Calculated properties

* zinc-blende cadmium telluride (space group F-43m, No. 216): GGA-PBE (remark: doubtful) static dielectric constant 13.2 [experimental value: static permittivity = 10.6 (297 K, from infrared measurement)]
* cubic BaSrSnTiO6 (space group F-43m, No. 216), at 5 gigapascals: GGA-PBEsol static dielectric constant 34.2
* β-Li3N (space group P63/mmc), +2.25% biaxial strain in the (10-10) plane: LDA static dielectric constant 13.1 [experimental value: unstrained Li3N (P6/mmm): static permittivity = 6 (along c, infrared reflectivity)]
* Mg7ZnSe8 (space group Cmmm): GGA-PBEsol (remark: doubtful) static dielectric constant 23.0
* layered hexagonal aluminum nitride (space group P6_3/mmc, No. 194): GGA-PBE (remark: doubtful) static dielectric constant 29.1 [experimental value: AlN (wurtzite, P63mc): static permittivity = 9 (at 1 MHz)]
* rutile GeO2 (space group P42/mnm), at 5 GPa: GGA-PBEsol static dielectric constant 13.2 [experimental value: GeO2 (P42/mnm) at ambient pressure: static permittivity = 14.5 (single crystal, in the basal plane, infrared reflectance)]
* rock-salt sodium bromide: AM05 static dielectric constant 7.1 [experimental value: static permittivity = 5.99 (at 2 MHz)]
* monoclinic Pb2ZrHfO6 (space group Cm, No. 8): GGA-PBE static dielectric constant 50.8
* Al3PAs2 (space group I-4m2), +2.4% uniaxial strain along [001]: GGA-PBE static dielectric constant 11.3
* w-BN (space group P63mc), -1.5% biaxial strain in the (0001) plane: GGA-PBE static dielectric constant 6.8 [experimental value: unstrained BN (phase not stated): static permittivity = 7.1 (298 K, from infrared measurement)]
* cubic titanium dioxide (TiO2) (space group Fd-3m, No. 227), ε_biax = +1.2% in the (001) plane: GGA-PBEsol static dielectric constant 7.2 [experimental value: unstrained TiO2 (phase not stated): static permittivity = 100 (same at 1 MHz)]
* tetragonal hafnium silicate (HfSiO4) (space group I-4m2, No. 119), ε_biax = +0.75% in the (001) plane: LDA static dielectric constant 16.2 [experimental value: unstrained HfSiO4 (I41/amd): static permittivity = 9.71 (powder, LCR meter at 1 MHz)]
* rhombohedral MgZnO2 (space group R-3m, No. 166), ε_biax = +2.4% in the (0001) plane: GGA-PBEsol static dielectric constant 19.1
* ScInN2 (space group R-3m): GGA-PBE static dielectric constant 49.9
* GeSiO4 (space group Cmmm), -1% uniaxial strain along [100]: GGA-PBEsol static dielectric constant 12.1
* NaBH4 (space group P42/nmc), started as P-421c: GGA-PBEsol static dielectric constant 6.6